Calculated properties

## HfSi4Ge5 (I-4m2)
SevenNet-0 (machine-learned potential) results
lowest Γ-point phonon frequency excluding acoustic modes (imaginary reported as negative): 24.43 cm-1

## GeSnTe2 (#8), -0.5% biaxial strain in the (100) plane
PET-OMAD-S (machine-learned potential) results
E_strained − E_unstrained: 0.426 meV per atom
mean in-plane stress σ_∥ (positive = tensile): -0.245 GPa

## Co5Ni4Pd (#156)
SevenNet-0 (machine-learned potential) results
atomic volume: 11 Å3/atom

## MoReTe4 (#187), at 1.5 GPa
rVV10 results
cell parameter a: 3.627 Å
length of lattice vector c: 13.62 Å
D_calc: 8.486 g/cm3
nearest-neighbor distance averaged over all atoms: 2.744 Å
shortest center-to-vertex distance in the Te coordination polyhedron: 2.721 Å
longest Te bond length in the first coordination shell: 2.766 Å

## C2MoSi (#156)
MACE-MPA-0 (machine-learned potential) results
formation energy from the elements: 0.1 eV per atom

## Al2MgO6Si (#187)
PBE results
D_calc: 3.413 g/cm3
nearest-neighbor distance averaged over all atoms: 1.802 Å
cell parameter a: 3.121 Å
average Al-site bond length (3 nearest neighbors): 1.888 Å

## BaHfO6SrTi (#129), -1.5% biaxial strain in the (001) plane
PBEsol results
remark: doubtful
electron band mass: 0.63 m0

## AlGaN2 (#156)
PBE results
atomic volume: 11 Å3/atom

## MoS7SeW3 (#156)
r²SCAN+D3(BJ) results
atomic volume: 18 Å3/atom

## Al2TaTi (#47), at 3 GPa
r²SCAN results
calculated bandgap: 0.0 eV

## MoSe4W, ultrathin sheet
PBE results
nearest-neighbor distance averaged over all atoms: 2.543 Å
z_max − z_min of the atomic positions: 3.348 Å
cell parameter a: 3.320 Å
length of lattice vector b: 5.752 Å
average Se-site bond length (3 nearest neighbors): 2.545 Å

## O6PdSr2W (#225)
PBEsol results
formation energy from the elements: -2.2 eV per atom

## face-centered cubic Pd
GFN1-xTB (tight binding) results
atomic volume: 16 Å3/atom
measured: volume = 14.71 Å³/atom (diffraction)

## Ag3FeNi2O6 (#12)
PBE+U results
atomic volume: 11 Å3/atom

## PbSbS2Br (C2/m), +1% uniaxial strain along [100]
PBEsol results
longest Pb bond length in the first coordination shell: 2.979 Å
strain averaged over the two transverse directions: -0.304 %

## In2PN (P-4m2), at 2 GPa
WC results
lowest Γ-point phonon frequency excluding acoustic modes (imaginary reported as negative): 78.12 cm-1

## BaTl2 (#194)
PBE+D3(BJ) results
formation energy from the elements: -0.4 eV per atom

## BGaS2 (#187)
LDA results
atomic volume: 17 Å3/atom

## Pb2CGe (R3m), +1.8% shear strain between [0001] and [1-100]
PBE+D3 results
remark: doubtful
mean Fermi velocity ⟨v_F⟩: 8.167 10⁵ m/s

## HfO8TiZr2 (#6), +1.5% biaxial strain in the (001) plane
SevenNet-l3i5+D3(BJ) (machine-learned potential) results
atomic volume: 20 Å3/atom

## CdHgSeTe (#156), -1.5% uniaxial strain along [0001]
HSE06 results
calculated minimum direct band gap: 0.304 eV

## AlGaInN3 (#156)
LDA results
calculated bandgap: 0.9 eV

## O2Si (#15), -4.5% uniaxial strain along [010]
PBEsol results
cell parameter a: 9.000 Å
length of lattice vector b: 4.749 Å
D_calc: 2.345 g/cm3
nearest-neighbor distance averaged over all atoms: 1.615 Å
shortest center-to-vertex distance in the O coordination polyhedron: 1.609 Å
longest O bond length in the first coordination shell: 1.626 Å
measured: unstrained O2Si (hexagonal quartz-like): density = 2.65 g/cm³

## BaSrZrTiO6 (F-43m)
MACE-MPA-0 (machine-learned potential) results
Voigt–Reuss–Hill shear modulus: 76.42 GPa
Young's modulus E in the Hill approximation: 197.4 GPa
elastic modulus C11: 285.4 GPa
elastic modulus C12: 94.09 GPa
elastic modulus C44: 65.73 GPa